ordered InP₀.₅Sb₀.₅ in R3m | r2SCAN | lattice constant a 4.402 Å | lattice constant c 21.68 Å
ordered Hf₀.₅Zr₀.₅Se₂(0 1 0) surface in P2₁/m, 4.0 Å film | r2SCAN | mean distance to the nearest neighbour 2.533 Å | distance between the film's outermost nuclei 3.651 Å | shortest distance between two atoms 2.472 Å
alpha-aluminum(0 0 1) surface, 10.0 Å film | PBEsol | mean distance to the nearest neighbour 2.832 Å | distance between the film's outermost nuclei 8.071 Å | shortest distance between two atoms 2.829 Å
Mo₂WSi₆ in C222, Al atom occupying a Si lattice site (Al_Si) (next to 2 Mo, 5 Si and 3 W), 4.17% Al | PBE | calculated gap between filled and empty levels 0.000 eV
InGaPSb in R3m, neutral H interstitial, 28-atom cell, from the pure elements | PBE | defect formation energy 0.59 eV
Ni₂CdO₄ in Fd3̄m | r2SCAN | density of states within about 0.4 eV of the Fermi level 0.427 states/eV per atom | spin polarisation near the Fermi level 99.96 % | largest spin moment on one atom 0.943 μB
Sn₂Ge₃Si₇ in Cm | LDA (remark: doubtful: it includes the strain energy of another functional's geometry) | energy of formation 0.09 eV/atom
Pt4GeSi in C2/m | PBE | density of states within about 0.4 eV of the Fermi level 0.277 states/eV per atom
Y₂ScLaO₆ in Cm | MACE-MPA-0+D3(BJ) (machine-learned potential) | highest zone-centre vibration of the computed cell 587.9 cm⁻¹
NaLiGa2Te4 in I-4 | LDA | volume 31.0 Å³/atom
AgCo₃ in Pm3̄m | MACE-MPA-0 (machine-learned potential) | energy of formation 0.38 eV/atom
Ni₃Fe₂, (001) thin film, about 13 Å thick ({110} on the underlying cubic axes), with Pt for the outermost Ni | r2SCAN | density of states within about 0.2 eV of the Fermi level 0.704 states/eV per atom | spin polarisation near the Fermi level -59.35 % | largest spin moment on one atom 3.139 μB
ordered Hg₀.₅Zn₀.₅Te(112̄0) surface in R3m, 4.4 Å film | r2SCAN | surface energy 0.16 J/m2
carbon(1 1 0) surface in Fd3̄m, 5.0 Å film, hydrogen-capped | PET-OMat-S (machine-learned potential) | surface energy relative to the bulk and H2 molecules -0.991 J/m²
AlGa₂N₃(112̄0) surface in P3m1, 6.4 Å film | RPBE | electron affinity 3.78 eV
CdAu(112̄0) surface in R3̄m, 6.0 Å film | optB88-vdW | work function 4.40 eV
WThB₄ in Cmmm, La atom occupying a Th lattice site (La_Th), 1 in 4 | PET-OMat-S (machine-learned potential) | substitution energy 0.48 eV
β-Ge3N4 in P63/m | HSE06+D3(BJ)-ATM | calculated band gap 3.71 eV
AlCu2InO4 in P-3m1 | HSE06 | calculated smallest direct gap 3.171 eV
beta-mercury sulfide in F4̄3m | PBEsol (remark: doubtful) | energy of formation -0.22 eV/atom; vs lab value: formation enthalpy = -0.278 eV/atom (metacinnabar, 298 K)
PtRu₂(1 1 0) surface in C2/m, 10.4 Å film | PBEsol | density of states within about 0.2 eV of the Fermi level 1.379 states/eV per atom
hcp Mn in P63/mmc, (0001) surface, 12.0 Å film | r2SCAN (remark: doubtful: it includes the strain energy of another functional's geometry) | surface energy 2.74 J/m2
BiSbBr₆ in C2, atomically thin sheet, 1 layer | PBE+D3(BJ) | mean distance to the nearest neighbour 2.839 Å | height between the outermost atoms 3.329 Å | lattice constant a 7.076 Å
In3P2As in I-4m2, (100) surface, 6.4 Å film | HSE03 | electron affinity 4.34 eV
Al₂AgCo in P4/mmm, Cu atom occupying an Ag lattice site (Cu_Ag), under -3% of biaxial strain in the (001) plane (on the ordered crystal's own axes), 1 in 8 | PBEsol | lattice constant a 2.764 Å | lattice constant c 6.956 Å | mean distance from the doped site to its 12 nearest neighbours 2.765 Å | change in volume per atom -1.205 %
ordered LiTa₀.₅Nb₀.₅O₃ in R3, neutral missing Li atom (v_Li) (site 2 of 2), 40-atom cell | PBEsol | net spin moment of the cell 0.999 μB | largest spin moment on one atom 0.082 μB
HgZnCd₄Te₆ in Pm | PET-OMAD-S (machine-learned potential) | shear modulus (Hill average) 14.37 GPa | Young's modulus (Hill average) 38.60 GPa | highest zone-centre vibration of the computed cell 174.3 cm⁻¹ | energy of mixing from Cd2HgTe3 and Cd2ZnTe3 in the Pm structure 2.077 meV/atom | Poisson's ratio (Hill average) 0.343 | longitudinal speed of sound in a polycrystal 3.122 km/s
Zr₃Hf₂C₂N₃ in Immm | PBEsol | energy of formation -1.62 eV/atom
ordered GaP₀.₄As₀.₆ in Imm2 | PBEsol | hole mass (harmonic mean over directions) 0.143 m_e | shear modulus (Hill average) 47.15 GPa | Young's modulus (Hill average) 117.1 GPa | Poisson's ratio (Hill average) 0.242 | Vickers hardness (empirical estimate) 7.119 GPa
spinel CdAl2O4 in Fd-3m, Ga substituting for Cd, 1 in 8 | PBEsol (remark: doubtful) | net spin moment of the cell 0.002 μB | largest spin moment on one atom 0.000 μB
alpha-germanium selenide, atomically thin sheet, 2 layers | HSE06@PBE | electron affinity 3.30 eV; vs lab value: GeSe (Pnma): electron affinity = 4.27 eV (ionisation energy less the band gap)
Ga₂Al₄ZnAgHf₄ in P1̄ | PBEsol | density 9.348 g/cm³ | mean distance to the nearest neighbour 2.738 Å | lattice constant a 5.187 Å | lattice constant b 5.204 Å | lattice constant c 9.056 Å | mean distance from Al to its 6 nearest neighbours 2.616 Å